DFT results

We ran PBEsol+U on monoclinic CaTiGeO₅ in C2/c and found that its calculated widest gap in the density of states around E_F is 3.169 eV and its calculated gap between the highest occupied and lowest unoccupied levels is 3.169 eV.
We ran r2SCAN meta-GGA on the Mg_Sc defect (site 2 of 2) in orthorhombic YSc₄AlN₆ in Pmmm (substituted fraction x = 1/8) and found that its calculated widest gap in the density of states around E_F is 0.881 eV and its calculated gap between the highest occupied and lowest unoccupied levels is 0.000 eV.
We ran DFT-LDA on the neutral V_Hg defect in orthorhombic Na₂HgBr₄ in Cmmm (simulation box of 28 atoms) and found that its calculated widest gap in the density of states around E_F is 1.996 eV and its calculated gap between the highest occupied and lowest unoccupied levels is 0.000 eV.
When a neutral O interstitial in YBiO2F2 in P-4m2 (24-atom cell) is calculated with PBE0-1/3, the calculated widest gap in the density of states around E_F is 4.706 eV and the calculated gap between the highest occupied and lowest unoccupied levels is 4.706 eV.
When orthorhombic AgCu₂PS₄ in Pmn2₁ is calculated with HSE06 hybrid DFT, the calculated widest gap in the density of states around E_F is 2.491 eV and the calculated gap between the highest occupied and lowest unoccupied levels is 2.491 eV.
We ran TASK on the Ga_Ni defect (site 1 of 2) in alpha-NiMoO₄ (substituted fraction x = 1/4) and found that its calculated widest gap in the density of states around E_F is 1.407 eV and its calculated gap between the highest occupied and lowest unoccupied levels is 0.000 eV. In the lab, undoped NiMoO4 (C2/m) shows an optical gap of 2.81 eV (powder, UV-Vis diffuse reflectance).
We ran GW (G0W0@HSE06) on the Na_Li defect in lithium niobite (LiNbO₂) (with 12.5% sodium) and found that its calculated widest gap in the density of states around E_F is 2.652 eV and its calculated gap between the highest occupied and lowest unoccupied levels is 2.652 eV.
When tetragonal Cd₂SnSe₄ in I4̄2m is calculated with MS1, the calculated widest gap in the density of states around E_F is 1.455 eV and the calculated gap between the highest occupied and lowest unoccupied levels is 1.455 eV.
When monoclinic ordered W₀.₂₅Mo₀.₇₅S₁.₇₅Te₀.₂₅ in Pm is calculated with N12, the calculated widest gap in the density of states around E_F is 0.553 eV and the calculated gap between the highest occupied and lowest unoccupied levels is 0.553 eV.
When monoclinic Ba₂CaUO₆ in P2₁/c is calculated with HSE06 hybrid DFT, the calculated widest gap in the density of states around E_F is 4.137 eV and the calculated gap between the highest occupied and lowest unoccupied levels is 4.137 eV.
When the neutral V_Sr defect (site 1 of 2) in monoclinic Sr₂GeO₄ in P2₁/m (simulation box of 28 atoms) is calculated with DD-RSH-CAM (remark: doubtful), the calculated widest gap in the density of states around E_F is 4.138 eV.
When the Pb_Sn defect in orthorhombic ZnSnPAs in I2₁2₁2₁ (with 25% lead) is calculated with r2SCAN+rVV10, the calculated widest gap in the density of states around E_F is 0.329 eV and the calculated gap between the highest occupied and lowest unoccupied levels is 0.329 eV.
When In4P3As in Pmm2 is calculated with GW (G0W0@HSE06), the calculated widest gap in the density of states around E_F is 1.010 eV and the calculated gap between the highest occupied and lowest unoccupied levels is 1.010 eV.
We ran DD-PBE0 on the Ag_In defect (site 1 of 2) in ε-InSe in P6̄m2 (substituted fraction x = 1/16) (remark: doubtful) and found that its calculated widest gap in the density of states around E_F is 0.457 eV. Experimentally, undoped InSe (P-6m2) has a band gap of 1.31 eV (4 K, near-band-edge photoluminescence peak).
We ran r2SCAN0 on the As_Sb defect (site 3 of 3) in orthorhombic Ga₃PSb₂ in Pmm2 (substituted fraction x = 1/8) and found that its calculated widest gap in the density of states around E_F is 1.534 eV and its calculated gap between the highest occupied and lowest unoccupied levels is 1.534 eV.
We ran GW (G0W0@r2SCAN) on the neutral V_Pt defect in cubic PtS₂ in Fd3̄m (simulation box of 24 atoms) (remark: doubtful: the cell, or its vacuum, may be too small for this result) and found that its calculated widest gap in the density of states around E_F is 0.845 eV and its calculated gap between the highest occupied and lowest unoccupied levels is 0.845 eV. In the lab, undoped PtS2 (P-3m1) shows a band gap of 0.95 eV (layer-type structure).